Heusler Ni2MnSn (space group Fm-3m), (110) surface, 4.3 Å film by PBE → surface energy γ 1.24 J/m²
ordered In0.5Ga0.5N (space group Cm, #8), (010) slab, 5.0 Å thin film by PBE0@PBE → calculated band gap 2.36 eV; vs expt.: In0.5Ga0.5N (alloy, wurtzite, P63mc): band gap 1.75 eV (film, 295 K, optical absorption)
Mo2S6W, neutral S vacancy in a sheet, 36-atom supercell by HSE06@PBE → ionization potential (IP) 6.01 eV
cadmoselite (cadmium(II) selenide), Sb-on-Se substitution, 5.56% Sb-doped by r2SCAN → a-axis length 4.343 Å, c-axis length 7.156 Å, mean dopant–neighbour distance over the 4 closest atoms 2.758 Å, atomic volume change ΔΩ/Ω_0 0.968 %
rutile germanium oxide (space group P42/mnm, #136), (100) slab, 8.9 Å thin film by LAK (remark: doubtful: it includes the strain energy of another functional's geometry) → surface energy γ 1.19 J/m²
AsPSiZn (space group Cc, #9), (010) slab, 3.9 Å thin film by r2SCAN → surface energy γ 0.69 J/m²
CoNiSi2Ti2 (space group Pmn21, #31), neutral Ni-on-Ti antisite defect (site 2 of 2), 24-atom supercell by PBE → mean outward relaxation of the nearest neighbours around the defect -0.022 Å, max. displacement of host atoms 0.082 Å
hcp yttrium (space group P63/mmc, #194) by PBEsol → a-axis length 3.593 Å, c-axis length 5.592 Å, mass per unit volume 4.722 g/cm3, average nearest-neighbor distance 3.482 Å, shortest nearest-neighbor distance 3.482 Å; vs expt.: a = 3.647 Å, density 4469 kg/m³, or 4.469 g/cm³ (293 K)
ordered In0.75Ga0.25P (space group P-43m, #215) by PET-MAD-S 1.6 (machine-learned potential) → cell volume per atom 24.3 Å3/atom
AlGaO3 (space group R3m, #160) by rev-vdW-DF2 → a-axis length 3.029 Å, c-axis length 19.52 Å, mass per unit volume 4.649 g/cm3, average nearest-neighbor distance 1.861 Å, average spacing between neighboring layers 6.505 Å
ordered Hf0.6Zr0.4N (space group R-3m, #166), neutral N vacancy (site 2 of 3), supercell size: 30 atoms, reference: pure elements by PBE → formation energy 3.03 eV
AuGeSc (space group P63mc, #186), neutral Au-on-Sc antisite defect, supercell size: 36 atoms, reference: pure elements by PBEsol → formation energy 3.03 eV
ordered CdS0.75Se0.25 (space group Cm, #8) by PBE → cell volume per atom 26.8 Å3/atom
Ni3Sn-type Mg0.75Cd0.25 by r2SCAN (remark: doubtful: it includes the strain energy of another functional's geometry) → E_f -0.08 eV atom⁻¹; vs expt.: formation enthalpy -0.058 eV/atom (D019)
PdPtSi (space group I-4m2, #119), Co-on-Pt substitution, sublattice concentration 1/8 by PBEsol → DOS within ~0.4 eV of E_F 0.375 states/eV per atom
WN (space group P3m1), neutral W vacancy, 36-atom cell, N-rich by r2SCAN → formation energy 1.50 eV
4H-elemental silver, (0001) slab, 7.3 Å thin film by PBEsol → surface energy γ 1.15 J/m²; vs expt.: Ag (Fm-3m): mean surface energy 1.14 J/m² (crystal-vapour)
CSWZr (space group P-6m2, #187), O-on-S substitution (next to 6 Zr), sublattice concentration 1/8 by PBE (remark: doubtful: it includes the strain energy of another functional's geometry) → substitution energy -1.23 eV
LaBi2O4Br (space group P4/mmm) by PBE → calculated largest gap near E_F 1.235 eV, calculated energy gap between occupied and unoccupied states 1.235 eV
MoNbS4 (space group Cm, #8) by PBE (remark: doubtful: it includes the strain energy of another functional's geometry) → E_f -0.97 eV atom⁻¹
3R-molybdenum(IV) sulfide (space group R3m, #160), sheet, 4 ML by HSE06@PBE (remark: doubtful) → ionization potential (IP) 5.23 eV; vs expt.: MoS2 (2H monolayer, P63/mmc): ionisation energy 6.02 eV (monolayer, UPS)
InO3Sc (space group C2/m, #12) by r2SCAN → calculated band gap 3.31 eV
BiMn2O6Sb (space group R3, #146), neutral Mn vacancy (site 1 of 2), 30-atom supercell by PBEsol → mean outward relaxation of the nearest neighbours around the defect 0.226 Å, max. displacement of host atoms 0.674 Å
Cd2S3Zn (space group C2, #5), (100) slab, 6.0 Å thin film by r²SCAN+D4 → ionization potential (IP) 6.22 eV
CNTi4 (space group I-4m2, #119), (100) slab, 4.2 Å thin film by PET-OMAD-S (machine-learned potential) → surface energy γ 1.97 J/m²
CdHgS4Zn2 (space group P3m1, #156) by PET-OMat-S (machine-learned potential) (remark: without LO-TO splitting) → highest optical phonon frequency at Γ 319 cm^-1
Co3IrRu2 (space group P-3m1, #164), (10-10) slab, 6.8 Å thin film by PBEsol → DOS within ~0.2 eV of E_F 1.390 states/eV per atom, spin polarization near the Fermi level -31.40 %, highest spin magnetic moment among all atomic sites 1.768 μ_B
Ge3Si3N8 (space group R3), Se substituting for N (next to 3 Si), 1 in 16 by r2SCAN (remark: doubtful: it includes the strain energy of another functional's geometry) → substitution energy 4.97 eV
gallium(III) antimonide (GaSb) (space group I-4m2, #119), (100) slab, 10.9 Å thin film by LDA → DOS within ~0.2 eV of E_F 0.368 states/eV per atom
hcp gold (space group P63/mmc, #194), (10-10) slab, 10.1 Å thin film by PBE → average nearest-neighbor distance 2.849 Å, vertical distance between the film's topmost and bottommost nuclei 7.593 Å, shortest nearest-neighbor distance 2.849 Å
CdHgSTe (space group P3m1, #156), (11-20) slab, 6.6 Å thin film by r2SCAN → electron affinity (EA) 4.12 eV
tetragonal LaVO4 (space group I41/amd), (110) surface, 10.5 Å film by LDA → electron affinity (EA) 4.59 eV